Simulation summary

Hf3Zr3SiC2N3 in Cm (+1.6% biaxial strain parallel to (001), zero out-of-plane strain) was studied in MS2, where its density of states N(E) averaged over approximately EF ± 0.4 eV equals 0.272 states/eV per atom.
Pd2PtCo3O6 in C2/m (at 2.5 GPa) was studied in PW91, where its density of states N(E) averaged over approximately EF ± 0.4 eV equals 0.353 states/eV per atom.
NaLiVO2 in Pm was studied in rSCAN, where its density of states N(E) averaged over approximately EF ± 0.4 eV equals 0.334 states/eV per atom and its largest local spin magnetic moment μ_spin equals 1.969 μ_B.
Within r²SCAN+rVV10, NdGa3 in Pm-3m is found to have a density of states N(E) averaged over approximately EF ± 0.4 eV of 0.690 states/eV per atom and a largest local spin magnetic moment μ_spin of 3.069 μ_B.
Within DFT-PBE, Pb3SnRu2O9 in P4/mmm (biaxial ε∥ = +1%, (110) plane) (remark: doubtful: the average over energy may be far from the value at the Fermi level itself, and can even change the other way) is found to have a density of states N(E) averaged over approximately EF ± 0.4 eV of 0.354 states/eV per atom and a spin polarisation in the vicinity of the Fermi level of -19.84 %.
Within DFT (r2SCAN), TaTi2C3 in P-6m2 is found to have a density of states N(E) averaged over approximately EF ± 0.4 eV of 0.248 states/eV per atom.
Within SCAN, C14 Laves phase TiFe2 in P6_3/mmc (remark: doubtful) is found to have a density of states N(E) averaged over approximately EF ± 0.4 eV of 0.682 states/eV per atom, a spin polarisation in the vicinity of the Fermi level of -19.64 % and a largest local spin magnetic moment μ_spin of 2.365 μ_B. Experiment gives TiFe2 (P63/mmc) an ordered moment of 1.4 μB (for Fe, the largest, on the 6h site, at 4 K).
Within DFT-PBE, TaIrSi in Pnma is found to have a density of states N(E) averaged over approximately EF ± 0.4 eV of 0.312 states/eV per atom.
GeSSe in P3m1 was studied in PBE+D3(BJ), where its density of states N(E) averaged over approximately EF ± 0.4 eV equals 0.216 states/eV per atom.
Within DFT-PBEsol, Sn3Si5C4Ge4 in P3m1 (at 10 GPa) is found to have a density of states N(E) averaged over approximately EF ± 0.4 eV of 0.223 states/eV per atom.
Within DFT-PBE, Cd5ZnO6 in P2/m (remark: doubtful) is found to have a density of states N(E) averaged over approximately EF ± 0.4 eV of 0.044 states/eV per atom.
NbMo2N3 in P-3m1 was studied in DFT (LDA), where its density of states N(E) averaged over approximately EF ± 0.4 eV equals 0.441 states/eV per atom.
GeSi8C3 in Cm (uniaxially strained by +2% along [001]) was studied in GFN1-xTB (tight binding), where its density of states N(E) averaged over approximately EF ± 0.4 eV equals 0.167 states/eV per atom, its total energy per atom referenced to zero strain equals 3.206 meV/atom and its axial stress under uniaxial loading (tensile positive) equals 2.956 GPa.
Within DFT-PBE, RuCo4Si10 in I4/mmm (biaxial ε∥ = +2%, (001) plane) is found to have a density of states N(E) averaged over approximately EF ± 0.4 eV of 0.419 states/eV per atom, a total energy per atom referenced to zero strain of 4.928 meV/atom and a ⟨σ∥⟩ (tension positive) of 2.944 GPa.
TiPt3SSe7 in Pm (uniaxially strained by +1.6% along [010]) was studied in PBE+D3(BJ) (remark: doubtful: it relaxed to a cell whose proportions differ from the given one's by over 8%), where its density of states N(E) averaged over approximately EF ± 0.4 eV equals 0.267 states/eV per atom, its total energy per atom referenced to zero strain equals 1.836 meV/atom and its axial stress under uniaxial loading (tensile positive) equals 1.879 GPa.
Within SCAN, GePbCSn in P3m1 (remark: doubtful) is found to have a density of states N(E) averaged over approximately EF ± 0.4 eV of 0.320 states/eV per atom.
AlPN2 in Amm2 was studied in PBE+D4 (remark: doubtful), where its density of states N(E) averaged over approximately EF ± 0.4 eV equals 0.203 states/eV per atom.
Within rVV10, NbW2MoTe8 in P-6m2 is found to have a density of states N(E) averaged over approximately EF ± 0.4 eV of 0.288 states/eV per atom.
Within DFT (LDA), FeNi2 in Cmcm is found to have a density of states N(E) averaged over approximately EF ± 0.4 eV of 0.909 states/eV per atom, a spin polarisation in the vicinity of the Fermi level of -61.41 % and a largest local spin magnetic moment μ_spin of 2.885 μ_B.
Within DFT (LDA), Ta4NiAl11 in C222 (+2% biaxial strain parallel to (001), zero out-of-plane strain) is found to have a density of states N(E) averaged over approximately EF ± 0.4 eV of 0.389 states/eV per atom, a total energy per atom referenced to zero strain of 13.61 meV/atom and a ⟨σ∥⟩ (tension positive) of 6.989 GPa.
Within DFT-PBE, ZrPt3Se8 in P2/m (at 4 GPa) is found to have a density of states N(E) averaged over approximately EF ± 0.4 eV of 0.287 states/eV per atom.
Within r²SCAN+rVV10, pentaniobium trisilicide in I4/mcm is found to have a density of states N(E) averaged over approximately EF ± 0.4 eV of 0.385 states/eV per atom.
MnFe7B4 in Amm2 (at 2.5 GPa) was studied in optB86b-vdW, where its density of states N(E) averaged over approximately EF ± 0.4 eV equals 0.928 states/eV per atom, its spin polarisation in the vicinity of the Fermi level equals -1.99 % and its largest local spin magnetic moment μ_spin equals 1.782 μ_B.
NbWMo2S8 in Imm2 (biaxial ε∥ = +1.5%, (010) plane) was studied in DFT (r2SCAN) (remark: doubtful), where its density of states N(E) averaged over approximately EF ± 0.4 eV equals 0.215 states/eV per atom.
La3Ti2AlO9 in P-3m1 (shear strain of +3% between the [0001] and [11-20] directions) was studied in DFT-PBEsol, where its density of states N(E) averaged over approximately EF ± 0.4 eV equals 0.323 states/eV per atom, its spin polarisation in the vicinity of the Fermi level equals 12.11 % and its largest local spin magnetic moment μ_spin equals 0.350 μ_B.
Zr10AlPb6Sn in P-31m (uniaxially strained by +1.5% along [11-20]) was studied in DFT-PBEsol, where its density of states N(E) averaged over approximately EF ± 0.4 eV equals 0.613 states/eV per atom, its total energy per atom referenced to zero strain equals 2.557 meV/atom and its axial stress under uniaxial loading (tensile positive) equals 2.477 GPa.
Within rVV10, Ge2SbGaTe5 in P3m1 (P3m1 order with 40% unlike pairs) is found to have a density of states N(E) averaged over approximately EF ± 0.4 eV of 0.392 states/eV per atom and an E_rel (reference: P3m1 ordering, 20% unlike pairs) of -1.002 meV/atom.
NbWCo4 in P-6m2 was studied in DFT (r2SCAN), where its density of states N(E) averaged over approximately EF ± 0.4 eV equals 1.411 states/eV per atom.
Within DFT (r2SCAN), TiTa2NbCo8 in P3m1 (remark: doubtful) is found to have a density of states N(E) averaged over approximately EF ± 0.4 eV of 1.255 states/eV per atom, a spin polarisation in the vicinity of the Fermi level of -20.17 % and a largest local spin magnetic moment μ_spin of 1.532 μ_B.
Within PBE+D3(BJ), GaB12C2 in R-3m (+2.4% uniaxial strain along [0001]) (remark: doubtful: the average over energy may be far from the value at the Fermi level itself, and can even change the other way) is found to have a density of states N(E) averaged over approximately EF ± 0.4 eV of 0.128 states/eV per atom.
Within DFT-PBE, TaZr2NbO8 in P-4m2 (at 2.5 GPa) (remark: doubtful) is found to have a density of states N(E) averaged over approximately EF ± 0.4 eV of 0.520 states/eV per atom.
Within DFT-PBEsol, Ni5AuZn6 in Pmmm (uniaxially strained by +0.5% along [100]) is found to have a density of states N(E) averaged over approximately EF ± 0.4 eV of 0.346 states/eV per atom, a total energy per atom referenced to zero strain of 0.048 meV/atom and an axial stress under uniaxial loading (tensile positive) of 0.509 GPa.